| formula | space group | case | method | remark | mean atomic volume [Å^3/atom] | experiment |
|---|---|---|---|---|---|---|
| hexagonal Rh | P63/mmc | (0001) plane strained biaxially by +2% | GFN1-xTB (tight binding) | - | 14.6 | unstrained Rh (Fm-3m): volume 13.75 Å³/atom (diffraction) |
| monoclinic ordered Zr0.5Ti0.5Ta5 | C2/m | - | HSE06 hybrid DFT | - | 18.4 | - |
| tetragonal yttrium silver sulfide YAgS2 | P-421m | - | PET-MAD-S 1.6 (machine-learned potential) | - | 21.9 | - |
| tetragonal cesium magnesium lead sulfide Cs2MgPbS4 | I-42m | - | r2SCAN meta-GGA | - | 30.8 | - |
| Pd2Al3Sn | Pn-3m | - | PET-OMAD-S (machine-learned potential) | - | 18.2 | - |
| La2PdIrIn4 | Amm2 | - | HSE12+SOC | - | 23.4 | - |
| monoclinic sodium gallium bromide NaGaBr3 | C2/m | - | DFT (PBEsol) | - | 34.2 | - |
| monoclinic Ba2ZnO2Cl2 | C2/m | - | MACE-MPA-0 (machine-learned potential) | - | 24.4 | - |
| trigonal B4N3As | P3m1 | - | r2SCAN meta-GGA | - | 7.6 | - |
| NbSbO5 | P4/n | - | r2SCAN meta-GGA | - | 13.5 | - |
| rhombohedral Hf-Ti-Ni-W compound HfTiNi3W | R3m | - | DFT (PBEsol) | - | 13.9 | - |
| CaScB4 | P6/mmm | - | DFT (PBEsol) | - | 10.8 | - |
| Ga2Al3PN4 | R3m | - | SevenNet-0 (machine-learned potential) | - | 12.7 | - |
| tetragonal tantalum nickel aluminum germanide Ta2Ni4Al5Ge | I4/mmm | - | HSE06 hybrid DFT | - | 13.4 | - |
| orthorhombic ordered W1.5Mo3.5Ta | Immm | - | SG4 | - | 15.8 | - |
| A15 V3Ga | - | - | DFT-LDA | - | 12.8 | - |
| monoclinic ordered LiIn0.5Al0.5SeS | C2 | - | r2SCAN+rVV10 | - | 22.3 | - |
| hexagonal scandium gallium oxide ScGa3O6 | P-6m2 | - | r2SCAN meta-GGA | - | 11.0 | - |
| orthorhombic CaSiO3 | Imma | - | rigid-ion Morse (force field) | doubtful | 9.7 | CaSiO3 (P-1): volume 12.56 Å³/atom (diffraction) |
| orthorhombic hafnium chromium nitride Hf2CrN3 | Immm | (001) plane strained biaxially by +0.75% | MACE-MPA-0 (machine-learned potential) | - | 10.9 | - |
| cubic cobalt silicide Co2Si | Fm-3m | - | DFT-LDA | - | 11.5 | Co2Si (Pnma): volume 10.89 Å³/atom (diffraction) |
| cubic gallium tantalum oxide GaTaO4 | F-43m | - | DFT-LDA | - | 24.6 | - |
| rhombohedral ordered Cd0.75Mg0.25Se | R3m | - | r2SCAN+rVV10 | - | 27.8 | - |
| rhombohedral ordered Mg0.5Cd0.5O | R-3m | - | vdW-DF2 | - | 12.1 | - |
| tetragonal cadmium gallium sulfide CdGa2S4 | P-42m | - | DFT-LDA | - | 21.5 | CdGa2S4 (I-4): volume 22.37 Å³/atom (diffraction) |
| orthorhombic ordered Cs0.5Na0.5C | Pmmn | - | PET-OMat-S (machine-learned potential) | - | 24.1 | - |
| Mg2OS | Cm | - | SevenNet-l3i5 (machine-learned potential) | - | 16.6 | - |
| tetragonal K2NaAsBr2Cl4 | I4/mmm | - | HSE06 hybrid DFT | - | 29.7 | - |
| rhombohedral titanium cobalt platinum germanide Ti3CoPt2Ge3 | R32 | - | r2SCAN+rVV10 | - | 14.5 | - |
| orthorhombic Ta-Nb-Au-In compound TaNb2Au6In3 | Cmmm | - | DFT (PBEsol) | - | 18.1 | - |
| monoclinic Sc2Te2Se | Cc | - | r2SCAN meta-GGA | - | 28.4 | - |
| In3Al2As5 | R3m | +4.5% uniaxial strain along [0001] | MACE-MPA-0 (machine-learned potential) | - | 27.6 | - |